Computed values

| Compound | Space group | Case | Theory | Remark | Result | experiment |
|---|---|---|---|---|---|---|
| AlGa2PAs2 (11-20) surface | #156 | 5.9 Å slab | DFT (PBEsol) | - | surface energy σ 0.83 J/m^2 | - |
| zinc-blende InP | F-43m | (110) surface, 12.4 Å film | PBE+D3 | - | VBM depth below vacuum 5.11 eV | ionisation energy = 5.69 eV ((110) face, photoelectric threshold) |
| VWNb2O8 | #35 | neutral vacant oxygen site (Va(O)) (site 4 of 4), 24-atom cell, chemical potentials of the pure elements | DFT (PBEsol) | not the ground state | defect formation energy 5.89 eV | - |
| Hf3MoW2C3N3 | P31m | - | DFT (PBEsol) | - | DOS within ~0.4 eV of EF 0.364 states/eV per atom; E_mix (ref. HfMoCN and HfWCN, both P3m1) -1.333 meV atom⁻¹ | - |
| pyrite-type ruthenium disulphide | #205 | neutral vacant sulfur site (Va(S)), in the ruthenium-rich limit, using a cell of 24 atoms | DFT (r2SCAN) | - | defect formation energy 2.63 eV | - |
| ordered GaAs0.5Sb0.5 | #160 | neutral vacant antimony site (Va(Sb)) (site 1 of 2), periodic cell with 32 atoms | DFT (PBEsol) | - | DOS within ~0.4 eV of EF 0.140 states/eV per atom | - |
| Sn3Sc | #194 | - | DFT (PBEsol) | - | DOS within ~0.4 eV of EF 0.582 states/eV per atom | - |
| MoNbAs4 (100) surface | #12 | 12.6 Å slab | DFT (PBE) | - | work function φ 4.70 eV | - |
| Al4Sr | #139 | strontium-site barium (Ba(Sr)), 1/5 substitution | DFT (PBEsol) | - | energy of substitution -0.12 eV | - |
| IrTi5Hf2Si8 | #6 | - | DFT (PBEsol) | - | DOS within ~0.4 eV of EF 0.478 states/eV per atom | - |
| ordered In0.4Ga0.4Al0.2P (11-20) surface | #160 | 6.0 Å slab | DFT (r2SCAN) | - | average nearest-neighbor distance 2.391 Å; vertical distance between the film's topmost and bottommost nuclei 4.693 Å; shortest nearest-neighbor distance 2.312 Å | - |
| ordered In0.5Al0.5N | #156 | neutral native nitrogen interstitial (N(i)), periodic cell with 36 atoms | WC | - | total spin magnetic moment of the cell 1 μ_B; highest spin magnetic moment among all atomic sites 0.359 μ_B | - |
| ordered Mg0.5Cd0.5HfRe2Fe2 | #1 | - | rev-vdW-DF2 | doubtful: it includes the strain energy of another functional's geometry | ΔHf -0.06 eV atom⁻¹ | - |
| ReMoW2S8 | #25 | neutral native molybdenum interstitial (Mo(i)), 24-atom cell, chemical potentials of the pure elements | PBE+D3(BJ) | - | defect formation energy 1.76 eV | - |
| ordered Ta0.5Nb0.5P | #44 | - | PET-OMat-S (machine-learned potential) | - | average volume per atom 16.1 Å³/atom | - |
| LaYTa2O8 | C2 | - | DFT (PBE) | - | ΔHf -3.28 eV atom⁻¹ | - |
| Fe2RbAs2 (101) surface | #139 | 10.7 Å slab | DFT (PBEsol) | doubtful | surface energy σ 0.98 J/m^2 | - |
| ordered Hf0.25Zr0.25Ti0.5O2 | #47 | - | DFT (PBE) | - | average volume per atom 11.8 Å³/atom | - |
| ordered Mg0.4Cd0.4Hg0.2S (11-20) surface | #160 | 6.1 Å slab | DFT (PBEsol) | - | average nearest-neighbor distance 2.435 Å; vertical distance between the film's topmost and bottommost nuclei 4.527 Å; shortest nearest-neighbor distance 2.364 Å | - |
| ordered Hf0.5Zr0.5Se2 | #12 | two-dimensional (2D) nanosheet, 2-layer | DFT (PBEsol) | doubtful | conduction-band effective mass 0.32 m₀ | - |
| AgBaO2 (001) surface | #63 | 4.4 Å slab | DFT (PBE) | - | average nearest-neighbor distance 2.189 Å; vertical distance between the film's topmost and bottommost nuclei 2.635 Å; shortest nearest-neighbor distance 2.042 Å | - |
| SnPtSSe3 | Pm | sheet, 2 layers | DFT (PBEsol) | - | calculated electronic band gap 0.74 eV | - |
| Cd3Au (111) surface | #221 | 7.4 Å slab | revPBE | doubtful: it includes the strain energy of another functional's geometry | surface energy σ 0.03 J/m^2 | - |
| Sc2ZnAl | Fm-3m | (110) surface, 9.4 Å film | BLYP | doubtful: it includes the strain energy of another functional's geometry | surface energy σ 1.10 J/m^2 | - |
| CrMo2NbN4 | #187 | chromium-site manganese (Mn(Cr)), 1/4 substitution | DFT (PBEsol) | doubtful | cell length a 2.820 Å; c-axis length 11.06 Å; average nearest-neighbor distance at the 6-coordinate dopant site 2.050 Å; relative variation of the volume per atom 0.014 % | - |
| Sn2RbAsBr2 | #187 | bromine-site sulfur (S(Br)), 1/8 substitution | MACE-MPA-0 (machine-learned potential) | - | energy of substitution 0.85 eV | - |
| PbGe (11-20) surface | #156 | 3.9 Å slab | DFT (PBEsol) | - | DOS within ~0.2 eV of EF 0.463 states/eV per atom | - |
| Ga3AlAs2P2 | Cm | (010) surface, 3.9 Å film | r²SCAN+D3(BJ)-ATM | - | surface energy σ 0.77 J/m^2 | - |
| Hf3Sb | #194 | - | PET-MAD-S 1.6 (machine-learned potential) | without LO-TO splitting | ω_max(Γ) 164 cm-1 | - |
| silicon disulfide (SiS2) | #205 | (001) slab, 11.4 Å slab | DFT (PBEsol) | doubtful: the cells may differ in a second way, such as a distortion that only some of them made, so their differences needn't come from the stated change | average nearest-neighbor distance 2.118 Å; vertical distance between the film's topmost and bottommost nuclei 13.03 Å; shortest nearest-neighbor distance 2.100 Å | - |
| Mg5ZnO6 | C2/m | (100) surface, 12.7 Å film | DFT (r2SCAN) | - | calculated electronic band gap 3.83 eV | - |
| IrLi (11-20) surface | #187 | 6.6 Å slab | DFT-LDA | - | DOS within ~0.2 eV of EF 0.941 states/eV per atom | - |